Calculated properties

Calculations on trigonal Te (space group P3221) with GGA-PBE yield a V/N of 34.7 Å³ per atom. Experiment gives it a volume of 33.99 Å³/atom (diffraction).
With PET-OMat-S (machine-learned potential), we obtain for Br6CdCs2Pb (space group Fm-3m) (+1% biaxial strain in the (001) plane) a V/N of 39.7 Å³ per atom.
With GGA-PBEsol, we obtain for TiNbSi4 (space group F222) (+1.5% uniaxial strain along [001]) a V/N of 14.2 Å³ per atom.
With r²SCAN+D3(BJ), we obtain for Sb2Te3 (space group R-3m) (-1% biaxial strain in the (0001) plane) a V/N of 32.4 Å³ per atom. Experiment gives unstrained Sb2Te3 (R-3m) a volume of 31.97 Å³/atom (302 K, diffraction).
With GGA-PBE, we obtain for Au4CuMn5 (space group Imma) a lattice parameter a of 3.565 Å, a lattice parameter b of 4.200 Å and a c-axis length of 42.44 Å.
Calculations on Ga2TeSe (space group P-6m2) (at 4 GPa) with PBE+D3(BJ) yield a calculated minimum direct band gap of 0.228 eV. Measurements on GaTe0.5Se0.5 (alloy, monoclinic, C2/m) find a band gap of 1.8 eV (nanostructure, photoluminescence).
Calculations on PtNi3Si4 (space group Pm) with r²SCAN yield a V/N of 12.7 Å³ per atom.
With r²SCAN+rVV10, we obtain for γ-O7Si2Y2 (space group P21/c) a V/N of 12.8 Å³ per atom. Measurements on O7Si2Y2 (C2/m) find a volume of 12.92 Å³/atom (280 K, diffraction).